Computed values

Experimentally, LiH (Fm-3m) has a volume of 8.16 Å³/atom (diffraction). We ran revPBE on B1 lithium hydride and found that its mean atomic volume is 8 Å3/atom.

Experiment gives RuGa2 (Fddd) a = 8.19, c = 8.712 Å (orthorhombic TiSi2 type, ceramic, powder XRD, on the paper's own axes). When orthorhombic RuGa₂ in Fddd is calculated with vdW-DF-cx, the lattice constant a is 4.730 Å, the lattice parameter b is 8.169 Å and the cell parameter along the c axis is 8.691 Å.

Experimentally, SrFe12O19 (P63/mmc) has a = 5.86, c = 23 Å (magnetoplumbite). We ran LAK on SrFe12O19 in P63/mmc and found that its lattice constant a is 5.919 Å and its cell parameter along the c axis is 23.203 Å.

Experiment gives LiEuPSe4 (Ama2) a band gap of 2.0 eV. When orthorhombic LiEuPSe₄ in Ama2 is calculated with r2SCAN0, the theoretical E_g is 2.8 eV.

When orthorhombic Ba₃Gd₂P₄S₁₆ in Pbcn is calculated with r2SCAN+D3, the theoretical E_g is 2.6 eV.

In experiments on HoIr2 (Fd-3m), a = 7.503 Å (diffraction). We ran revPBE on cubic Laves phase HoIr₂ and found that its lattice constant a is 7.589 Å.

We ran vdW-DF-cx on CdCl2-type nickel iodide in R3̄m and found that its mean atomic volume is 27 Å3/atom.

In the lab, Li3Al2 (R-3m) shows a = 4.482, c = 14.18 Å (powder X-ray diffraction). We ran rev-vdW-DF2 on Li3Al2 in R-3m and found that its lattice constant a is 4.451 Å and its cell parameter along the c axis is 14.015 Å.